| Compound | Symmetry | Case | Theory | Remark | Result | experiment |
|---|---|---|---|---|---|---|
| AuPS2 | Pm | - | rev-vdW-DF2 | - | lowest optical phonon at the zone centre (negative if imaginary) 89.57 cm⁻¹ | - |
| YTlTe2 | R-3m | - | DFT-r2SCAN | without LO-TO splitting | highest zone-center phonon frequency 174 cm⁻¹ | - |
| Ge2Sn2S3Te | Amm2 | - | r²SCANh | - | calculated smallest direct gap 1.297 eV | - |
| Ba2ZnCuP2 | P-6m2 | - | r²SCAN+rVV10 | - | formation energy -0.9 eV per atom | - |
| BN | No. 42 | +2.25% shear deformation between [001] and [100] | B3LYP | - | calculated smallest direct gap 6.298 eV | BN (hexagonal (layered), P63/mmc): smallest direct gap 6.42 eV (film, 300 K, photocurrent excitation spectroscopy) |
| BaAgCuSi | No. 160 | - | DFT-PBEsol | - | volume 22 Å³ per atom | - |
| YPtSb | No. 216 | - | DFT-r2SCAN | - | volume 24 Å³ per atom | volume 23.05 Å³/atom (diffraction) |
| Rb3LuCl6 | R-3 | - | WC | - | lowest optical phonon at the zone centre (negative if imaginary) 48.57 cm⁻¹ | - |
| Ba2SrNa | P4mm | - | OFR2 | - | volume 55 Å³ per atom | - |
| Cs2Rb2OIBr | No. 107 | - | DFT-r2SCAN | doubtful | hole mass (harmonic mean over directions) 1.501 m_e | - |
| cubic perovskite PbMoO3 | Pm-3m | - | DFT-r2SCAN | - | density of states within about 0.4 eV of the Fermi level 0.448 states/eV per atom; highest zone-centre vibration of the computed cell 645.1 cm⁻¹ | - |
| Ga2S5 | I4/m | - | DFT-HSE06 | - | calculated smallest direct gap 2.851 eV | - |
| Li2AlIrO4 | No. 10 | - | DFT (LDA) | - | volume 9 Å³ per atom | - |
| PbSiCSn | No. 160 | - | TM | - | volume 22 Å³ per atom | - |
| HfPd5 | No. 65 | - | DFT-PBEsol | - | density of states within about 0.2 eV of the Fermi level 0.452 states/eV per atom | - |
| CdHgSeTe | No. 156 | - | SCAN+rVV10 | - | formation energy -0.3 eV per atom | - |
| WMoSiGe3 | No. 8 | +0.5% strain applied along the [100] axis | DFT-r2SCAN | - | volume 15 Å³ per atom | - |
| Ba2Pd3P | No. 25 | - | DFT-PBEsol | - | volume 24 Å³ per atom | - |
| LiBaBi | No. 194 | - | GW (G₀W₀@HSE06) | - | calculated band gap 1.4 eV | - |
| Y2RuP | No. 38 | - | BEEF-vdW | - | calculated band gap 0.0 eV | - |
| coloradoite (HgTe) | - | -0.5% strain applied along the [110] axis | DFT-PBEsol | doubtful: the differences between the cells may be largely numerical noise or rounding | mean lattice thermal conductivity at 300 K 2.222 W/(m K); mean lattice thermal conductivity at 300 K with a single isotope of each element 2.232 W/(m K) | unstrained HgTe (sphalerite, F-43m): thermal conductivity 2 W/(m K) (300 K) |
| Cs2LaBiS4 | No. 10 | constrained to the Rb2LaBiS4 lattice | DFT-r2SCAN | - | calculated band gap 2.1 eV | - |
| Ga2At3 | No. 141 | (110) biaxial strain, ε_∥ = +1.5%, ε_⊥ = 0 | DFT (LDA) | - | energy relative to the unstrained cell 2.640 meV/atom; mean in-plane stress, positive in tension 0.782 GPa | - |
| Hg4SeS2Te | No. 6 | - | BEEF-vdW | - | highest zone-centre vibration of the computed cell 218.4 cm⁻¹; energy of mixing from Hg4S3Te and Hg4Se3Te in the Amm2 structure 4.014 meV/atom | - |
| Ta2Pb | Cmcm | - | SG4 | - | density of states within about 0.2 eV of the Fermi level 0.542 states/eV per atom | - |
| KAuTe2 | No. 127 | - | DFT-PBEsol | - | volume 33 Å³ per atom | - |
| 3C-SiC | No. 216 | under biaxial strain of +1% in the (110) plane | GFN1-xTB (tight binding) | - | energy relative to the unstrained cell 3.216 meV/atom; mean in-plane stress, positive in tension 4.511 GPa | - |
| AgInSeTe | No. 24 | - | DFT-PBEsol | - | volume 30 Å³ per atom | - |
| BaRh2Sb2 | I4/mmm | - | HISS | - | density of states within about 0.2 eV of the Fermi level 0.384 states/eV per atom | - |
| InGa2N2As | No. 8 | - | DFT-r2SCAN | - | density of states within about 0.4 eV of the Fermi level 0.036 states/eV per atom; highest zone-centre vibration of the computed cell 603.1 cm⁻¹; energy of mixing from In3N2As and Ga3N2As in the Imm2 structure -1.582 meV/atom | - |
| Ta2Co2Ir3Rh | No. 69 | - | DFT (LDA) | - | density of states within about 0.2 eV of the Fermi level 0.591 states/eV per atom | - |
| ordered Cd0.5Zn0.5S | No. 115 | at 1.5 GPa | DFT-r2SCAN | - | volume 22 Å³ per atom | - |